First-principles data

compound	symmetry	case	functional	result	observed
CoNiAl2	Pmma	(010)-plane biaxial strain: +2%, cell clamped out of plane	vdW-DF-cx	calculated E_g 0.00 eV	-
V2W2Mo3	C2/m	-	SCAN+rVV10	formation enthalpy -0.12 eV atom⁻¹	-
Ti5Rh3	Im-3m	-	r²SCAN	mean atomic volume 14.9 Å^3/atom	-
Nb4V2Mo3	P-3m1	-	SevenNet-l3i5 (machine-learned potential)	mean atomic volume 16.4 Å^3/atom	-
Co4PdNi	P-6m2	-	DFT-LDA	average DOS within approximately ±0.2 eV of the Fermi level 0.842 states/eV per atom; degree of spin polarisation around E_F -61.02 %; maximum spin magnetic moment on a single atom 1.784 μ_B	-
Rh	-	+2% [110] uniaxial strain	LDA (VWN)	calculated E_g 0.00 eV	unstrained Rh (Fm-3m): band gap = 0 eV (a metal, no gap)
NaBiS2	Cm	-	HSE	formation enthalpy -0.66 eV atom⁻¹	-
MgCdSc3Ag	I4/mmm	(110) in-plane biaxial strain of +1%	HSE	average DOS within approximately ±0.4 eV of the Fermi level 0.592 states/eV per atom; ΔE vs. the undeformed cell 1.544 meV per atom; average in-plane normal stress (+ tensile, − compressive) 1.073 GPa	-